Simulation summary

At the PBEsol level, Pt3Ru (P4/nmm) (external pressure of 10 GPa) shows a theoretical electronic band gap of 0.00 eV.
At the PET-OMAD-S (machine-learned potential) level, IrSn (Cmcm) shows a total-energy difference E − E_Cmcm of 0.00 meV/atom.
At the PBEsol+SOC level, ScYOS2 (P4/nmm) (fixed LaScOS2 cell) shows a theoretical electronic band gap of 0.19 eV.
According to LDA+U, MnBa2O3 (P-3m1) (external pressure of 8 GPa) has a theoretical electronic band gap of 1.00 eV.
At the HSE06 level, Zn3Hg3Se4Te2 (Cm) (biaxially strained by +1.6% in the (100) plane, cell otherwise fixed) shows a theoretical electronic band gap of 0.67 eV.
According to WC, B2SbAs (Cm) has a volume per atom of 16.0 Å^3/atom.
At the HSE06+D3 level, LaHAt2 (R3m) shows a B_0 of 18 GPa.
According to SevenNet-l3i5 (machine-learned potential), CsBi2NbSe6 (C2/m) (remark: doubtful: it relaxed to a cell whose proportions differ from the given one's by over 8%) has a polycrystalline shear modulus in the Voigt-Reuss-Hill approximation of 4.32 GPa, an aggregate Young's modulus Y (VRH) of 11.61 GPa, a Voigt-Reuss-Hill Poisson ratio ν_VRH of 0.343, a longitudinal acoustic velocity (polycrystalline average) of 1.867 km s⁻¹, an isotropic aggregate V_S of 0.914 km s⁻¹ and an elastic-constant Debye temperature T_D of 92.67 K.
At the PBEsol+D3 level, wurtzite ZnTe (P63mc) (+3% biaxial strain in the (11-20) plane) shows an electron effective mass m* of 0.08 m0. When unstrained ZnTe (F-43m) is measured, the electron mass is 0.13 m_e.
At the PET-OMAD-S (machine-learned potential) level, WSb2 (Pnnm) shows a ΔH_f of 0.34 eV per atom.
At the HSE06 level, Hf3Pd5 (P4/mmm) shows a near-Fermi-level density of states (DOS, window half-width ≈ 0.2 eV) of 0.337 states/eV per atom.
According to SevenNet-l3i5 (machine-learned potential), Mo9Nb2Ti (Immm) has a polycrystalline shear modulus in the Voigt-Reuss-Hill approximation of 40.39 GPa, an aggregate Young's modulus Y (VRH) of 114.2 GPa, a Voigt-Reuss-Hill Poisson ratio ν_VRH of 0.414, a longitudinal acoustic velocity (polycrystalline average) of 5.421 km s⁻¹, an isotropic aggregate V_S of 2.077 km s⁻¹ and an elastic-constant Debye temperature T_D of 277.1 K.
At the PBEsol level, CoCr3 (Pm-3n) shows an elastic constant C44 of 107.0 GPa, a maximum local spin moment of 0.672 μB, a magnetocrystalline anisotropy energy (positive for an easy axis) of 0.000 meV/atom, a volumetric magnetocrystalline anisotropy K_mc (positive for easy axis, negative for easy plane) of 0.000 MJ/m³, an orbital magnetic moment of the most magnetic element of 0.035 μB and a Voigt-Reuss-Hill Poisson ratio ν_VRH of 0.295.
At the HISS level, C20H12N4NiS8 (P-1) (external pressure of 3 GPa) shows a net magnetization of 0.04 μB per atom.
At the r2SCAN+rVV10 level, Heusler Co2TiGe shows a near-Fermi-level density of states (DOS, window half-width ≈ 0.4 eV) of 0.217 states/eV per atom, a spin polarisation near the Fermi level of 93.88 % and a maximum local spin moment of 1.182 μB.
According to MACE-MPA-0 (machine-learned potential), Zr3CaSrO8 (Cm) has a B_0 of 104 GPa.
At the r²SCAN level, AuCaSb (P63mc) ((10-10)-plane biaxial strain: +0.8%) shows a theoretical electronic band gap of 0.00 eV.
According to RS-DDH, ordered AlP0.4As0.6 (I-4m2) has a median of the optical transition energies of 5.532 eV.
According to PBEsol, ordered In0.125Ga0.125Al0.75As (Cm) has a hole conductivity effective mass (directional harmonic mean) of 0.218 m0.
At the PBEsol level, CdNi2Co (P4/mmm) shows a ΔH_f of 0.11 eV per atom.
According to MS-B86bl, Sc2MnCuSi4 (Amm2) (remark: doubtful: it includes the strain energy of another functional's geometry) has a ΔH_f of -0.41 eV per atom.
At the r²SCAN level, Fe2Cu2Sr3O5S2 (I4/mmm) ((001)-plane biaxial strain: -2%) shows a near-Fermi-level density of states (DOS, window half-width ≈ 0.4 eV) of 0.205 states/eV per atom, a spin polarisation near the Fermi level of -47.30 %, a maximum local spin moment of 3.745 μB, an elastic strain energy of 8.892 meV/atom and a mean in-plane normal stress in the tension-positive convention of -3.888 GPa.
According to WC, Sn2CaS3 (P-3m1) has a theoretical electronic band gap of 0.47 eV.
According to r²SCAN, Hf4Ta4Ti7Mn (P-43m) has a ΔH_f of 0.11 eV per atom.